crystal; symmetry; system; method; remark; result; experiment
MgZn2Te3; Imm2; -; HSE06@PBE; -; calculated direct band gap 2.438 eV; -
CeOCl; P4/nmm; -; PBE; -; V/N 19.1 Å^3/atom; volume = 19.08 Å³/atom (diffraction)
Y4Pd4AlBi; P4/m; +3% uniaxial strain along [100]; MACE-MPA-0 (machine-learned potential); -; "strain energy 2.992 meV atom⁻¹; uniaxial stress (tension positive) 1.385 GPa"; -
Ti3Mo3Ge5; Cm; -; PBE; -; "density ρ 6.507 g/cm³; mean nearest-neighbour (NN) spacing 2.487 Å; lattice constant a 6.059 Å; b-axis lattice constant 10.64 Å; c 6.533 Å; interaxial angle β in the conventional cell 105.6 °"; -
ordered Hf0.25Zr0.75O2; Pmmm; at 9 GPa; r²SCAN; -; calculated direct band gap 4.003 eV; -
ZrSnTe4; P-4m2; -; PBE; -; V/N 32.2 Å^3/atom; -
InGa3Al2N6; P3m1; -; PET-OMAD-S (machine-learned potential); -; "isotropic shear modulus μ (Hill approximation) 91.77 GPa; Young's modulus (Voigt–Reuss–Hill average) 234.2 GPa; elastic constant C11 305.2 GPa; elastic constant C12 119.4 GPa; elastic constant C13 91.95 GPa; elastic constant C33 350.7 GPa"; -
trigonal rubidium hexafluorogermanate; -; -; PBE; -; static dielectric constant κ 7.6; -
GdScO3; P3m1; -; PBEsol; -; "density ρ 6.678 g/cm³; mean nearest-neighbour (NN) spacing 2.159 Å; lattice constant a 3.553 Å; c 5.690 Å; ⟨dNN⟩ (Sc site, 4-fold coordination) 2.069 Å"; GdScO3 (perovskite, Pnma): density = 6.638 g/cm³ (from unit-cell volume)
Al2NP; P3m1; +2.25% shear strain between [0001] and [1-100]; PET-OMat-S (machine-learned potential); -; "strain energy 1.172 meV atom⁻¹; shearing stress (τ) 1.025 GPa"; -
SrCr2Co6P5; Pmmn; -; PBE; -; ΔHf -0.58 eV per atom; -
Ca6PSbCl6; P4/mmm; -; LDA; doubtful: it includes the strain energy of another functional's geometry; ΔHf -2.09 eV per atom; -
Ga2AlAs3; Imm2; +1.6% biaxial strain in the (001) plane, other dimensions held; PET-OMat-S (machine-learned potential); without LO-TO splitting; highest-frequency Γ mode without LO–TO splitting 332 cm^-1; -
ordered CdSe0.5Te0.5; R3m; -; PET-OMat-S+D3(BJ) (machine-learned potential); -; V/N 31.6 Å^3/atom; -
Sc2O3 (scandium sesquioxide); R3m; -1.2% uniaxial strain along [11-20]; PBE; -; "hole effective mass (harmonic mean over directions) 0.946 m₀; strain energy 0.814 meV atom⁻¹; uniaxial stress (tension positive) -1.642 GPa"; -
LiPTeO6; Imma; -; HSE06@PBE; -; calculated E_gap 3.61 eV; -